Simulation summary

Calculations on orthorhombic ordered Ge<sub>0.3</sub>Si<sub>0.7</sub> (space group Imm2) (uniaxial [010] strain of +0.5%) with DFT-HSE06 yield a calculated smallest direct gap of 0.961 eV, an energy relative to the unstrained cell of 0.268 meV/atom and a uniaxial stress, positive in tension of 0.819 GPa.

With M08-HX, we obtain for Ag3AuTeSe (space group R3) (+0.8% biaxial strain in the (0001) plane) a calculated smallest direct gap of 4.129 eV.

With DFT-HSE06, we obtain for rhombohedral Sc<sub>6</sub>YBiO<sub>12</sub> (space group R-3) a calculated smallest direct gap of 4.084 eV.

Calculations on rhombohedral MgCN<sub>2</sub> (space group R-3m) ((11-20) in-plane biaxial strain of -1%) with HSE12s yield a calculated smallest direct gap of 5.912 eV.

With evGW0@r²SCAN, we obtain for monoclinic ordered AlP<sub>0.5</sub>Sb<sub>0.5</sub> (space group Cm) (in the Ga<sub>2</sub>PSb lattice) a calculated smallest direct gap of 1.745 eV.

With DFT-HSE06, we obtain for rhombohedral CsCu<sub>2</sub>BiCl<sub>6</sub> (space group R-3) (external pressure of 0.5 GPa) a calculated smallest direct gap of 3.589 eV.

With DFT-HSE06, we obtain for löllingite (FeAs<sub>2</sub>) (external pressure of 4 GPa) (remark: doubtful: the k-points may have missed a band edge, or a crossing of bands) a calculated smallest direct gap of 1.785 eV.

With SCAN0, we obtain for monoclinic LaFCl<sub>2</sub> (space group C2/c) a calculated smallest direct gap of 7.816 eV.

With DD-RSH-CAM, we obtain for ScTaO4 (space group I-4m2) (-2.25% uniaxial strain along [001], other dimensions held) a calculated smallest direct gap of 5.515 eV.

With DSH, we obtain for cubic Ba<sub>6</sub>ZrSe<sub>8</sub> (space group Fm-3m) a calculated smallest direct gap of 3.554 eV.

With PBEsol+D3, we obtain for tetragonal CdMg<sub>4</sub>S<sub>4</sub>Se (space group I-4m2) ((110) in-plane biaxial strain of -1.5%) a calculated smallest direct gap of 2.634 eV.

Calculations on triclinic Sn<sub>3</sub>PO<sub>4</sub>F<sub>3</sub> (space group P1) (in the Ge<sub>3</sub>PO<sub>4</sub>F<sub>3</sub> lattice) with DFT-HSE06 yield a calculated smallest direct gap of 4.685 eV. Measurements on unstrained Sn3PO4F3 (R3) find a band gap of 4.31 eV (powder, 295 K, diffuse reflectance).

With DFT-PBEsol, we obtain for orthorhombic NaBiHf<sub>2</sub>O<sub>6</sub> (space group Imm2) a calculated smallest direct gap of 3.294 eV.

With DFT-HSE06, we obtain for Ca6S5Se (space group C2/m) a calculated smallest direct gap of 3.954 eV.

With DFT-HSE06, we obtain for ScInGa2N4 (space group P3m1) (at 3 GPa) a calculated smallest direct gap of 2.294 eV.

Calculations on orthorhombic Al<sub>2</sub>NP (space group Pmc2<sub>1</sub>) (external pressure of 4 GPa) with DFT-PBEsol yield a calculated smallest direct gap of 0.648 eV.

Calculations on orthorhombic MgSe<sub>2</sub> (space group Pnnm) with SCAN0 yield a calculated smallest direct gap of 3.176 eV.

With DD-r²SCANH+SOC, we obtain for SrPbSn2O6 (space group R3) (+0.8% uniaxial strain along [0001]) a calculated smallest direct gap of 4.600 eV.

With DD-r²SCANH, we obtain for KTaO3 (space group Pm-3m) a calculated smallest direct gap of 4.860 eV. Experimentally, it has a smallest direct gap of 4.15 eV (295 K, spectroscopic ellipsometry).

Calculations on rhombohedral ordered Ge<sub>0.6</sub>Si<sub>0.4</sub> (space group R-3m) (under biaxial strain of +4.5% in the (0001) plane, other dimensions fixed) with CAM-B3LYP yield a calculated smallest direct gap of 2.868 eV, an energy relative to the unstrained cell of 56.03 meV/atom and a mean in-plane stress, positive in tension of 8.330 GPa.

Calculations on orthorhombic ordered Cd<sub>0.6</sub>Zn<sub>0.4</sub>Te (space group Imm2) with MGGAC yield a calculated smallest direct gap of 2.212 eV. Experiment gives Cd0.6Zn0.4Te (alloy, F-43m) a band gap of 1.84 eV (film, 4.5 K, exciton photoluminescence plus binding energy).

Calculations on InGa3As4 (space group Pmm2) (+1% biaxial strain in the (010) plane) with DFT-HSE06 yield a calculated smallest direct gap of 0.764 eV, an energy relative to the unstrained cell of 2.185 meV/atom and a mean in-plane stress, positive in tension of 1.426 GPa. In the lab, In0.25Ga0.75As (alloy, F-43m) shows a band gap of 1.18 eV (film, strained on GaAs, optical measurement).

With B3LYP, we obtain for w-BN (space group P63mc) (+1.2% uniaxial strain along [1-100]) a calculated smallest direct gap of 10.21 eV. In the lab, BN (hexagonal (h-BN), P63/mmc) shows a smallest direct gap of 6.45 eV (film, doped, 300 K, photocurrent excitation spectroscopy).

Calculations on orthorhombic CuC<sub>2</sub>N<sub>3</sub> (space group Cmcm) ((001) in-plane biaxial strain of -1%) with HSE06+D3 yield a calculated smallest direct gap of 4.030 eV.

Calculations on trigonal Mg<sub>6</sub>S<sub>5</sub>Se (space group P-3m1) with HSE03 yield a calculated smallest direct gap of 3.678 eV.

With LAK, we obtain for BrF5 (space group Cmc21) a calculated smallest direct gap of 4.358 eV.

With DD-r²SCANH, we obtain for tetragonal Li<sub>2</sub>MgCdSb<sub>2</sub> (space group P-4m2) a calculated smallest direct gap of 1.770 eV.

With AK13, we obtain for monoclinic Ag<sub>2</sub>Al<sub>2</sub>Se<sub>3</sub>Te (space group C2) ((001) in-plane biaxial strain of -1%) a calculated smallest direct gap of 2.595 eV.

With DFT-PBEsol, we obtain for GaO (space group I4/mmm) a calculated smallest direct gap of 1.529 eV.

Calculations on YCuW2O8 (space group P-1) with GW (G0W0@HSE06) yield a calculated smallest direct gap of 2.831 eV.

With DFT-HSE06, we obtain for wurtzite AlAs (space group P63mc) a calculated smallest direct gap of 2.557 eV. Measurements on AlAs (zinc blende, F-43m) find a smallest direct gap of 3.03 eV (300 K).

With PBEsol0, we obtain for Sr2AuP (space group R-3m) a calculated smallest direct gap of 1.550 eV.